Calculated properties

compound	space group	theory	remark	enthalpy of formation [eV per atom]	experiment
orthorhombic Li₃N	Cmcm, #63	PET-OMAD-S (machine-learned potential)	-	-0.43	Li3N (P6/mmm): formation enthalpy -164.56 kJ/mol (298 K)
orthorhombic RhC₄N₂H₄Br₂	Cmmm, #65	HSE06	doubtful: it includes the strain energy of another functional's geometry	-0.18	-
orthorhombic Cu₄Ag₃Rh	Pmm2, #25	PBEsol	-	0.13	-
YOF	P63/mmc	PBEsol	-	-3.72	YOF (R-3m): formation enthalpy -1235 kJ/mol (powder, 298 K, oxide melt drop solution calorimetry)
cubic AuTlRb₂H₆	Fm3̄m, #225	r2SCAN	-	-0.06	-
trigonal Pb₂NbS₅Se	P3m1, #156	r2SCAN-L	doubtful: it includes the strain energy of another functional's geometry	-0.38	-
Hf4GaGeSi2	P-6m2	HSE06	-	-0.50	-
monoclinic Zn₃MgPb₂S₆	Pm, #6	PET-OMat-S (machine-learned potential)	-	-0.76	-